Calculated properties

r²SCAN+rVV10 run on C32H30Cu2N6O6 (space group P-1) finished: mean atomic volume = 9 A^3/atom
r²SCAN run on HoMo3B7 (space group Pnma) finished: mean atomic volume = 10 A^3/atom [measured: volume 9.96 Å³/atom (diffraction)]
r²SCAN+U run on Cu2Mn3Ti(PO4)6 (space group P1) finished: mean atomic volume = 12 A^3/atom
r²SCAN+rVV10 run on MnTa2Se6 (space group C2/m) finished: mean atomic volume = 22 A^3/atom
r²SCAN+rVV10 run on C18H20N4O4 (space group P1) finished: mean atomic volume = 9 A^3/atom [measured: volume 9.30 Å³/atom (100 K, diffraction)]
r²SCAN run on HoNi4Au (space group F-43m) finished: mean atomic volume = 14 A^3/atom
r²SCAN+rVV10 run on Y2BiAs (space group P63/mmc) finished: mean atomic volume = 28 A^3/atom
r²SCAN run on TiNiP2 (space group P4/nmm) finished: mean atomic volume = 13 A^3/atom
r²SCAN run on Pt4CuZn (space group P4/mmm) finished: mean atomic volume = 14 A^3/atom
r²SCAN run on Ba2Zn3Al5 (space group P-4m2) finished: mean atomic volume = 23 A^3/atom
r²SCAN+rVV10 run on PuI4 (space group P-1) finished: mean atomic volume = 41 A^3/atom
r²SCAN run on Ca3Ag4Ge4 (space group Immm) finished: mean atomic volume = 21 A^3/atom
r²SCAN run on Pd3BiAs (space group Immm) finished: mean atomic volume = 19 A^3/atom
r²SCAN run on Zr4TiRu5 (space group P4/mmm) finished: mean atomic volume = 17 A^3/atom
r²SCAN+U+rVV10 run on KFe2PdCl8 (space group C2/m) finished: mean atomic volume = 26 A^3/atom
r²SCAN+U run on Tb5V2O12 (space group P-1) finished: mean atomic volume = 13 A^3/atom